{"compound": "Ge₂Te₅", "space_group": "C2/m, no. 12", "method": "hybrid DFT (HSE06)", "calculated lowest direct bandgap [eV]": 0.357, "hole effective mass (harmonic mean over directions) [m_0]": 0.056}
{"compound": "PtSBr₂", "space_group": "P2₁/m, no. 11", "system": "-1% biaxial strain in the (100) plane", "method": "HISS", "calculated lowest direct bandgap [eV]": 2.646}
{"compound": "Bi₂ScS₄Br", "space_group": "C2/m, no. 12", "method": "hybrid DFT (HSE06)", "calculated lowest direct bandgap [eV]": 2.826}
{"compound": "Sr4As2ClBr", "space_group": "P2/m", "system": "-1% biaxial strain in the (100) plane", "method": "HISS", "calculated lowest direct bandgap [eV]": 2.221}
{"compound": "BaLaNO", "space_group": "R3m", "system": "+1.5% biaxial strain in the (10-10) plane", "method": "AM05", "calculated lowest direct bandgap [eV]": 0.980}
{"compound": "ordered Cd₀.₂Zn₀.₈Se", "space_group": "I-4m2, no. 119", "system": "on the lattice of MgZn4Se5", "experiment": "Cd0.2Zn0.8Se (alloy, zincblende, F-43m): band gap 2.37 eV (film, 300 K, spectroscopic ellipsometry)", "method": "TPSSh", "calculated lowest direct bandgap [eV]": 1.924}
{"compound": "KFr₂AsH₂F₄", "space_group": "I4/mmm, no. 139", "method": "hybrid DFT (HSE06)", "calculated lowest direct bandgap [eV]": 3.306, "hole effective mass (harmonic mean over directions) [m_0]": 0.968, "modulus of rigidity (Hill average) [GPa]": 14.44, "polycrystalline Young's modulus (Hill) [GPa]": 36.62, "C11 [GPa]": 49.79, "C12 [GPa]": 23.13}
{"compound": "rubidium lithium scandium chloride Rb₂LiScCl₆", "space_group": "Fm-3m, no. 225", "method": "CAM-B3LYP", "calculated lowest direct bandgap [eV]": 8.516}
{"compound": "VBaAsO₆", "space_group": "P312, no. 149", "method": "PBEsol+U", "calculated lowest direct bandgap [eV]": 1.851}
{"compound": "rubidium lithium iridium iodide Rb₂LiIrI₆", "space_group": "P-3m1, no. 164", "system": "at 1 GPa", "method": "RS-DDH", "calculated lowest direct bandgap [eV]": 3.364}
{"compound": "hafnium nitride Hf₃N₄", "space_group": "C2/m, no. 12", "system": "-0.75% biaxial strain in the (001) plane", "experiment": "unstrained Hf3N4 (cubic Th3P4 type, I-43d): band gap 1.8 eV (nearly direct; spectroscopy combined with theory, soft X-ray spectroscopy)", "method": "LDA (VWN)", "calculated lowest direct bandgap [eV]": 0.906}
{"compound": "lutetium tantalum oxide LuTaO₄", "space_group": "Cmc2₁, no. 36", "method": "hybrid DFT (HSE06)", "calculated lowest direct bandgap [eV]": 5.482}
{"compound": "Al3P2As", "space_group": "Imm2", "system": "-1.6% biaxial strain in the (001) plane", "method": "DFT-LDA", "calculated lowest direct bandgap [eV]": 1.396}
{"compound": "scandium gallium aluminum nitride ScGaAlN₃", "space_group": "P3m1, no. 156", "system": "+0.5% uniaxial strain along [1-100]", "method": "hybrid DFT (HSE06)", "calculated lowest direct bandgap [eV]": 3.247}
{"compound": "2H-BaNiO3", "space_group": "P63/mmc", "system": "-0.75% biaxial strain in the (10-10) plane", "method": "hybrid DFT (HSE06)", "calculated lowest direct bandgap [eV]": 3.179}
{"compound": "GaAlO₂Cl₂", "space_group": "Pmm2, no. 25", "method": "rVV10", "calculated lowest direct bandgap [eV]": 3.893}